Computed values

| Crystal | Symmetry | Case | Theory | Remark | Result | observed |
|---|---|---|---|---|---|---|
| cubic GaN | - | at 3 GPa | WC | - | electron effective mass 0.16 electron masses | GaN (zincblende, F-43m) at ambient pressure: electron mass 0.15 m_e (band edge) |
| Mg2SnGeO4 | Cm | - | DFT (r2SCAN) | - | calculated band gap 1.5 eV | - |
| V2Fe2Nb2Sn5 | #72 | - | DFT-PBE | - | formation energy 0.1 eV per atom | - |
| NbAl5 | #182 | +0.8% uniaxial strain along [0001] | PET-MAD-S 1.6 (machine-learned potential) | without LO-TO splitting | highest zone-center phonon 354 cm⁻¹ | - |
| awaruite (FeNi3) | - | +1% uniaxial strain along [111] | EAM (force field) | - | energy relative to the unstrained cell 1.728 meV/atom; uniaxial stress, positive in tension 5.207 GPa | - |
| Fe6GeSi | #123 | - | RPBE | doubtful: it includes the strain energy of another functional's geometry | formation energy -0.2 eV per atom | - |
| Sc2InAlO6 | #146 | +2% biaxial strain in the (0001) plane, other dimensions held | DFT-PBEsol | - | mean in-plane stress, positive in tension 9.213 GPa | - |
| Ta3VO10 | #6 | at 15 GPa | optB88-vdW+U | doubtful | electron effective mass 1.57 electron masses | - |
| ScTaNb2Mn2 | #44 | at 10 GPa | DFT-PBEsol | - | longest distance from Ta to its first shell of neighbours 3.110 Å; change in volume -4.820 % | - |
| Fe3Sn | #221 | - | PW91 | - | density of states within about 0.2 eV of the Fermi level 0.799 states/eV per atom; mean Fermi velocity 2.877 10⁵ m/s; spin polarisation near the Fermi level -22.82 %; largest spin moment on one atom 2.323 μB | Fe3Sn (P63/mmc): ordered moment 2.27 μB (single crystal, for Fe, 2 K, SQUID saturation magnetisation per Fe) |
| FeGe3SeSTe2 | #6 | - | DFT-PBE | not the ground state | formation energy 0.0 eV per atom | - |
| Sr2FeOsO6 | Fm-3m | -1.5% biaxial strain in the (111) plane | DFT-PBE | - | spin polarisation near the Fermi level 31.92 %; largest spin moment on one atom 3.604 μB | - |
| Mg2LaNi9 | #166 | - | DFT-PBEsol | - | lattice constant a 4.835 Å; lattice constant c 23.44 Å; density 7.514 g/cm³; mean distance to the nearest neighbour 2.484 Å; shortest distance from Ni to its first shell of neighbours 2.367 Å; longest distance from Ni to its first shell of neighbours 2.444 Å | a = 4.886 Å (PuNi3 type), density 7.11 g/cm³ |
| TiNbCo4 | #216 | - | revPBE | - | volume 13 Å³ per atom | - |
| LaAlO3 | #140 | +3% biaxial strain in the (001) plane, other dimensions held | PBE0@PBE | - | calculated band gap 6.1 eV | unstrained LaAlO3 (perovskite): band gap 5.6 eV (d-state bandgap) |
| LaSc4InN6 | #12 | - | DFT-PBEsol | - | lowest optical phonon at the zone centre (negative if imaginary) 57.36 cm⁻¹ | - |
| Sc2InGaS6 | P-3m1 | - | MACE-MPA-0+D3(BJ) (machine-learned potential) | - | elastic constant C11 92.65 GPa; elastic constant C12 106.4 GPa; elastic constant C13 32.20 GPa; elastic constant C33 139.6 GPa; elastic constant C44 23.49 GPa | - |
| LaBiTi2O6 | #156 | at 2.5 GPa | DFT-PBE | doubtful | density of states within about 0.2 eV of the Fermi level 0.195 states/eV per atom | - |
| SnGeO4 | #65 | +2% uniaxial strain along [001] | rigid-ion Morse (force field) | - | volume 11 Å³ per atom | - |
| TaNbVN3 | #156 | at 8 GPa | DFT-PBEsol | - | change in volume -2.186 % | - |
| Ag2SeBr6 | #225 | - | DFT-PBE | doubtful | hole mass (harmonic mean over directions) 1.065 m_e | - |
| RbH2PO3Te | Cm | on the lattice of KH2PO3Te | DFT-PBEsol | - | calculated band gap 3.0 eV | - |
| ZnSnSi2O7 | C2 | - | rigid-ion Morse (force field) | - | volume 11 Å³ per atom | - |
| W4Ag | I4/m | - | EAM (force field) | - | volume 17 Å³ per atom | - |